GFN1-xTB (tight binding) predicts that cubic boron arsenide (under biaxial strain of +1.6% in the (111) plane) has a reciprocal of the direction-averaged inverse hole effective mass of 0.203 m_e, a strain energy of 7.980 meV atom⁻¹ and a mean biaxial stress (tension positive) of 5.910 GPa. DFT-PBEsol predicts that AlB₂P₂As (I4̄m2) has an elastic modulus C13 of 74.29 GPa, an elastic modulus C33 of 247.7 GPa, an elastic modulus C44 of 99.27 GPa, a Hill-averaged Poisson ratio of 0.211, a calculated Vickers hardness (empirical relation) of 13.35 GPa and a v_L (polycrystal) of 8.397 km s⁻¹. DFT (LDA) predicts that Ni2AgGe (Fm-3m) (on the lattice of Ni2AgSn) has a net magnetization of 0.00 Bohr magnetons per atom. revPBE+D3(BJ) gives AlGaN₂ (P4/mmm) (under uniaxial strain of +0.75% in the [110] direction) an average volume per atom of 8.8 A^3/atom. In experiments on unstrained LiZnN (F-43m), the volume is 9.67 Å³/atom (diffraction). DFT-PBEsol predicts that LiZnN (lithium zinc nitride) (F4̄3m) (under biaxial strain of +1.5% in the (111) plane) has an average volume per atom of 9.8 A^3/atom. DFT-PBEsol predicts that InScN₂ (P4/mmm) has a m_e* of 0.12 m_e. MACE-MPA-0 (machine-learned potential) gives Hf2CB (R-3m) a softest optical mode frequency at q = 0 (negative if unstable) of 110.6 cm^-1. As measured, Sn (diamond cubic (alpha-Sn), Fd-3m) has a highest zone-centre phonon of 198 cm⁻¹ (film, 300 K, Raman spectroscopy). DFT-r2SCAN predicts that α-tin (under uniaxial strain of +2% in the [111] direction) (remark: without LO-TO splitting) has a top zone-centre optical mode of 186 cm^-1. In experiments on unstrained NiSb (P63/mmc), the volume is 17.22 Å³/atom (diffraction). SevenNet-l3i5 (machine-learned potential) gives NiAs-type nickel antimonide (under uniaxial strain of +3% in the [0001] direction) an average volume per atom of 17.7 A^3/atom. DFT-PBEsol gives SnCs₂Br₄Cl₂ (I4/mmm) a calculated band gap of 1.43 eV. In the lab, Ga4As3P (alloy, F-43m) shows a band gap of 1.72 eV (film, photoluminescence). HSE06@PBE predicts that Ga₄As₃P (P4̄3m) has a calculated band gap of 1.59 eV. PET-OMat-S (machine-learned potential) gives CuIrW₂ (Pmm2) an incompressibility of 269 GPa. AM05 gives Ti₂CGe MAX phase (P6₃/mmc) an average volume per atom of 13.0 A^3/atom. DFT-r2SCAN gives SnNa (P4/mmm) a Fermi velocity averaged over the Fermi surface of 9.927 10⁵ m/s. In the lab, unstrained PbSe (NaCl type, Fm-3m) shows a zone-centre TO phonon of 44 cm⁻¹ (77 K). PET-MAD-S 1.6 (machine-learned potential) predicts that rock-salt lead(II) selenide (Fm3̄m) (under biaxial strain of -1.6% in the (001) plane) (remark: without LO-TO splitting) has a top zone-centre optical mode of 66 cm^-1. DFT-PBEsol gives WTaN (P3m1) an electron-phonon resistivity at 300 K of 35.4 micro-ohm cm.